DFT results

[GGA-PBEsol] tetragonal FeCo2CSn (space group P4/mmm, No. 123), biaxial ε_∥ = +1.5%, (001) plane: magnetic moment = 0.4 μB/atom
[PBE+U] orthorhombic CaRhCrO4 (space group P212121, No. 19): lattice constant a = 5.798 Å, lattice constant b = 6.238 Å, lattice constant c = 10.25 Å
[SevenNet-l3i5 (machine-learned potential)] orthorhombic ScPb2TaO6 (space group Amm2, No. 38): formation energy = -2.4 eV/atom
[GGA-PBE] hexagonal Nd2O3: largest spin moment on one atom = 2.987 μB [lab value: ordered moment = 1.87 μB (trigonal A-type, ceramic, for Nd, 0.28 K, neutron powder diffraction)]
[GGA-PBEsol] orthorhombic LaCoInGa (space group Cmmm, No. 65): density of states within about 0.2 eV of the Fermi level = 0.922 states/eV per atom
[PET-OMat-S (machine-learned potential)] rhombohedral LiNb2AgO6 (space group R32, No. 155) (remark: without LO-TO splitting): highest zone-center phonon = 834 cm-1
[r²SCAN] LiPdGaF6 (space group P-31c), +2% biaxial strain in the (0001) plane: volume = 11 Å³/atom
[LDA] tetragonal LaMnPS (space group P4/nmm, No. 129), at 8 gigapascals: theoretical band gap = 0.0 eV
[GGA-PBEsol] monoclinic Cu3TaAs2I2 (space group Cm, No. 8): formation energy = 0.0 eV/atom
[GGA-PBEsol] tetragonal YBaCuFeO5 (space group P4mm, No. 99), biaxial ε_∥ = -2.4%, (001) plane: strain normal to the (001) plane = 3.348 %
[SevenNet-0 (machine-learned potential)] rhombohedral ZnHgSeTe (space group R3m, No. 160): elastic constant C44 = 10.66 GPa, Poisson's ratio (Hill average) = 0.368, longitudinal speed of sound in a polycrystal = 2.971 km/s, transverse speed of sound in a polycrystal = 1.359 km/s, elastic Debye temperature = 146.7 K
[LDA (VWN)] hexagonal ZrHfS4 (space group P-6m2, No. 187), keeping the ZrMoS4 lattice (remark: doubtful): density of states within about 0.2 eV of the Fermi level = 0.149 states/eV per atom